DFT results

According to SevenNet-0 (machine-learned potential), HfZr$_2$O$_6$ (space group I4/mmm) has an atomic volume of 11.2 Å³/atom.

At the revTPSS level, magnesium peroxide (MgO$_2$) (space group R-3m) (remark: doubtful: it includes the strain energy of another functional's geometry) shows a total energy with respect to the Pa-3 structure of 85.70 meV per atom.

At the PET-MAD-S 1.6 (machine-learned potential) level, LaAlInN3 (space group P3m1) shows a C$_{44}$ of 53.52 GPa, a polycrystalline Poisson's ratio ν (Hill average) of 0.361, a longitudinal wave velocity of the polycrystalline aggregate of 5.727 km/s, a transverse wave speed c$_T$ in a polycrystalline solid of 2.667 km/s and a Debye characteristic temperature from elastic data of 381.9 K.

At the PBE+rVV10L level, KMgScN$_2$ (space group P-4m2) (ε_[001] = +1.6%, uniaxial) shows an atomic volume of 19.5 Å³/atom.

At the r2SCAN+rVV10 level, delta-tungsten mononitride (space group P-6m2) shows a density of states within about 0.2 eV of the Fermi energy of 0.479 states/eV per atom and a mean Fermi speed of 7.463 10⁵ m/s.

At the r²SCAN level, NiSi2 (space group Fm-3m) (-2% uniaxial strain along [110]) shows a calculated VBM–CBM gap of 0.00 eV.

According to GGA-PBE, CaMnN$_2$ (space group P6$_3$/mmc) (ferromagnetic (0001) sheets with alternating magnetization) has a ρ of 4.677 g/cm3 and an average nearest-neighbor distance of 2.146 Å.

At the GGA-PBEsol level, CaSrRu$_2$O$_6$ (space group Amm2) shows a magnetic moment per atom of 0.01 μB per atom.

At the WC level, FeCoPtRh (space group Pmmm) shows a calculated VBM–CBM gap of 0.00 eV.

According to r2SCAN+D3(BJ), Zr$_4$S$_5$SeTe$_2$ (space group P3m1) (at 2 GPa) has an atomic volume of 23.6 Å³/atom.

According to GGA-PBEsol, Cd$_3$BN$_3$ (space group P4/mmm) (ε_[100] = -1%, uniaxial) has a density of states within about 0.2 eV of the Fermi energy of 0.079 states/eV per atom, a strain energy E$_s$ of 0.619 meV per atom and a longitudinal stress in uniaxial tension (+) or compression (−) of -1.522 GPa.

As measured, unstrained Si (Ia-3) has a band gap of 0.03 eV (far-infrared transmission). According to r²SCAN, silicon-III (under biaxial strain of +3% in the (001) plane) has a calculated VBM–CBM gap of 0.00 eV.

According to GGA-PBE, a two-dimensional crystal of BTeCl has an IP of 5.67 eV.

At the GGA-PBEsol level, ordered Sc$_{0.75}$Ga$_{0.25}$N (space group P4/mmm) (remark: doubtful: the gap is so narrow that the bands may be crossed or inverted) shows a calculated VBM–CBM gap of 0.12 eV.

At the revTPSS level, ordered Na$_{0.5}$Li$_{0.5}$S (space group P6$_3$/mmc) (under biaxial strain of -1.5% in the (0001) plane) shows a calculated VBM–CBM gap of 0.99 eV.

According to GGA-PBE, MgZnTe$_2$O$_8$ (space group P2) has a conduction-band effective mass of 0.26 m_e.